First-principles data

BLYP predicts that Ni6AlBi [Pmm2, no. 25] (remark: doubtful) has a D(E) averaged from about 0.2 eV below to about 0.2 eV above EF of 0.742 states/eV per atom.
PBEsol gives HgSnSTe [P4/mmm, no. 123] a D(E) averaged from about 0.2 eV below to about 0.2 eV above EF of 0.375 states/eV per atom and an avg. Fermi velocity vF of 7.046 10⁵ m/s.
PBEsol gives Cd7Sn [P4/mmm, no. 123] a D(E) averaged from about 0.2 eV below to about 0.2 eV above EF of 0.363 states/eV per atom.
PBEsol predicts that In2NP [P3m1, no. 156] ([11-20]–[0001] shear strain: +1.5%) has a D(E) averaged from about 0.2 eV below to about 0.2 eV above EF of 0.127 states/eV per atom, an elastic strain energy of 0.375 meV/atom and a shear stress τ of 0.401 GPa.
PBEsol predicts that ZrMoS5 [I4mm, no. 107] (under 4 GPa) has a D(E) averaged from about 0.2 eV below to about 0.2 eV above EF of 0.442 states/eV per atom.
LDA predicts that WMoP2Br2 [P-6m2, no. 187] has a D(E) averaged from about 0.2 eV below to about 0.2 eV above EF of 0.787 states/eV per atom.
LDA gives TiMo [Cmmm, no. 65] a D(E) averaged from about 0.2 eV below to about 0.2 eV above EF of 1.182 states/eV per atom and an avg. Fermi velocity vF of 4.503 10⁵ m/s.
Experiment gives Co (cubic close-packed (fcc), nanocrystalline, Fm-3m) an ordered moment of 1.8 μB (film, 21.6 nm, for Co, 300 K, SQUID magnetometry). LDA predicts that fcc Co has a D(E) averaged from about 0.2 eV below to about 0.2 eV above EF of 1.099 states/eV per atom, an avg. Fermi velocity vF of 3.921 10⁵ m/s, a spin polarization near EF of -73.50 %, a highest spin magnetic moment among all atomic sites of 1.633 μB and an energy with respect to the hexagonal close-packed structure of 24.62 meV/atom.
PBEsol predicts that TiCuAl2 [Pmn21, no. 31] has a D(E) averaged from about 0.2 eV below to about 0.2 eV above EF of 0.538 states/eV per atom.
PBEsol predicts that Zr3TiSi4 [Pm, no. 6] has a D(E) averaged from about 0.2 eV below to about 0.2 eV above EF of 0.283 states/eV per atom.
PBE gives A15 Mo3Si (under biaxial strain of -3% in the (110) plane, other dimensions fixed) (remark: doubtful) a D(E) averaged from about 0.2 eV below to about 0.2 eV above EF of 0.396 states/eV per atom.
LAK gives Mg2Co3Fe3C2 [P-4m2] a D(E) averaged from about 0.2 eV below to about 0.2 eV above EF of 0.630 states/eV per atom, a spin polarization near EF of -44.82 % and a highest spin magnetic moment among all atomic sites of 2.660 μB.
PW91 predicts that Ta2Al3 [P4/m] (on the lattice of Ta2Ga3) has a D(E) averaged from about 0.2 eV below to about 0.2 eV above EF of 0.420 states/eV per atom.
PBE predicts that Pb2NbTiO6 [P4mm, no. 99] has a D(E) averaged from about 0.2 eV below to about 0.2 eV above EF of 0.288 states/eV per atom.
PBE predicts that Zr2Cd [I4/mmm, no. 139] has a D(E) averaged from about 0.2 eV below to about 0.2 eV above EF of 0.878 states/eV per atom, an avg. Fermi velocity vF of 3.316 10⁵ m/s, a directionally averaged bare plasma frequency of 4.042 eV, a Drude ħω_p (ab-plane component) of 4.105 eV, a bare c-axis plasma frequency ωp,c of 3.913 eV and a direction-averaged resistivity scaling figure of merit (ρ0λ) of 13.52 10⁻¹⁶ Ω m².
PBE predicts that Ti2TaNbRu4 [Pmmm, no. 47] has a D(E) averaged from about 0.2 eV below to about 0.2 eV above EF of 0.799 states/eV per atom, a Voigt–Reuss–Hill shear modulus of 79.26 GPa and a Young's modulus (Voigt–Reuss–Hill average) of 213.1 GPa.
PW91 gives MgMoO3 [Cmcm, no. 63] a D(E) averaged from about 0.2 eV below to about 0.2 eV above EF of 0.607 states/eV per atom.
PBE predicts that BaPd2SbBi [Pmm2] (+2.4% biaxial strain in the (001) plane) has a D(E) averaged from about 0.2 eV below to about 0.2 eV above EF of 0.569 states/eV per atom, an elastic strain energy of 7.354 meV/atom and an average in-plane normal stress (+ tensile, − compressive) of 1.827 GPa.
vdW-DF-cx gives Ge2SiC [Pmm2, no. 25] (under 9 GPa) a D(E) averaged from about 0.2 eV below to about 0.2 eV above EF of 0.133 states/eV per atom.
r2SCAN+rVV10 predicts that GeSn2C3 [P3m1] has a D(E) averaged from about 0.2 eV below to about 0.2 eV above EF of 0.234 states/eV per atom.
r2SCAN gives orthorhombic RuB2 (under biaxial strain of +2.4% in the (001) plane, other dimensions fixed) a D(E) averaged from about 0.2 eV below to about 0.2 eV above EF of 0.192 states/eV per atom, an elastic strain energy of 20.95 meV/atom and an average in-plane normal stress (+ tensile, − compressive) of 14.79 GPa.
LDA predicts that Ti2Nb3N5 [P-6m2, no. 187] has a D(E) averaged from about 0.2 eV below to about 0.2 eV above EF of 0.486 states/eV per atom.
PBE gives IrCoSi2 [Pmn21] a D(E) averaged from about 0.2 eV below to about 0.2 eV above EF of 0.418 states/eV per atom.
PBEsol predicts that BaSrPb2O6 [P4/mmm, no. 123] (remark: doubtful) has a D(E) averaged from about 0.2 eV below to about 0.2 eV above EF of 0.145 states/eV per atom.
revTPSS gives cubic Laves phase CaPd2 (under 4 GPa) a D(E) averaged from about 0.2 eV below to about 0.2 eV above EF of 0.567 states/eV per atom.
revPBE predicts that Ag3Pd3Sn2 [Pm, no. 6] has a D(E) averaged from about 0.2 eV below to about 0.2 eV above EF of 0.343 states/eV per atom.
PBEsol predicts that TiVCN [R3m, no. 160] has a D(E) averaged from about 0.2 eV below to about 0.2 eV above EF of 0.411 states/eV per atom, an avg. Fermi velocity vF of 4.368 10⁵ m/s, a directionally averaged bare plasma frequency of 5.058 eV, a Drude ħω_p (ab-plane component) of 5.453 eV, a bare c-axis plasma frequency ωp,c of 4.157 eV and a direction-averaged resistivity scaling figure of merit (ρ0λ) of 9.398 10⁻¹⁶ Ω m².
PBE+rVV10L gives AlB2-type LuB2 [P6/mmm] a D(E) averaged from about 0.2 eV below to about 0.2 eV above EF of 0.287 states/eV per atom and an avg. Fermi velocity vF of 6.894 10⁵ m/s.
LDA gives PtOTe [P3m1, no. 156] a D(E) averaged from about 0.2 eV below to about 0.2 eV above EF of 0.105 states/eV per atom.
PBEsol predicts that NbVW2 [P2/m, no. 10] has a D(E) averaged from about 0.2 eV below to about 0.2 eV above EF of 0.811 states/eV per atom and an avg. Fermi velocity vF of 4.784 10⁵ m/s.
LDA gives TaPtS4 [C2/m, no. 12] (under 1 GPa) a D(E) averaged from about 0.2 eV below to about 0.2 eV above EF of 0.551 states/eV per atom.
PBE gives CoPt3GeSi3 [Pm] (+0.75% uniaxial strain along [100]) a D(E) averaged from about 0.2 eV below to about 0.2 eV above EF of 0.303 states/eV per atom, an elastic strain energy of 0.487 meV/atom and a σ_uniaxial (tensile > 0) of 1.276 GPa.